Calculated properties

compound & symmetry & case & theory & result & measured \\
\hline
PbHg3STe3 & Pmm2 & - & MVS & directionally averaged hole effective mass (harmonic mean) 1.407 m0 & - \\
C6H16ClIN2Zn & C2/c & P = 2 GPa & SevenNet-l3i5+D3(BJ) (machine-learned potential) & cell volume per atom 9 Å^3/atom & C6H16ClIN2Zn (C2/c) at ambient pressure: volume 10.90 Å³/atom (100 K, diffraction) \\
sodium gallate (NaGaO2) & R-3m & with the lattice vectors of AgGaO2 & optB88-vdW & electron effective mass m* 0.24 m0 & - \\
Ba2BO3Br & P321 & - & DFT-HSE06 & formation energy from the elements -2.8 eV/atom & - \\
MnCo2Pd8 & C2/m & - & MACE-MPA-0 (machine-learned potential) & formation energy from the elements -0.1 eV/atom & - \\
FeRhPd2 & P4/mmm & - & DFT-HSE06 & net magnetization 1.3 μ_B/atom & - \\
Sr2AuAsO6 & C2/m & (010) biaxial strain, ε = -1.5% & mBJ & electron effective mass m* 2.63 m0 & - \\
Al5SiS4 & I4/m & P = 8 GPa & HSEsol & electronic density of states near the Fermi level (within about 0.2 eV) 0.221 states/eV per atom & - \\
PdAu3Ga6 & P3m1 & - & DFT-r2SCAN & electronic density of states near the Fermi level (within about 0.2 eV) 0.298 states/eV per atom & - \\
AuSbSe & C2/m & - & DFT (LDA) & electronic density of states near the Fermi level (within about 0.2 eV) 0.225 states/eV per atom & - \\
Cu3AsS4 & Pmn21 & - & DFT-PBEsol & formation energy from the elements -0.2 eV/atom & formation enthalpy -172.2 kJ/mol (powder, 298 K, EMF) \\
LaNiRuGe2 & I-4m2 & - & DFT-PBEsol & lattice parameter a 4.066 Å; c-axis length 10.65 Å; density 8.375 g/cm³; avg. NN distance rNN 2.563 Å & - \\
C3H5P3O8 & Cmc21 & - & rVV10 & cell volume per atom 10 Å^3/atom & - \\
Ti2GaC MAX phase & P63/mmc & +2.4% uniaxial strain along [0001], other dimensions held & DFT-r2SCAN & avg. NN distance rNN 2.306 Å; shortest center-to-vertex distance in the Ga coordination polyhedron 2.877 Å; maximum distance from Ga to its first-shell neighbors 3.071 Å & - \\
LiRuO3 & R-3 & - & DFT-PBEsol & cell volume per atom 10 Å^3/atom & - \\
Cu2CdSnSeS3 & P1 & with the lattice vectors of Cu2CdGeSeS3 & DFT-r2SCAN & electron effective mass m* 0.08 m0 & - \\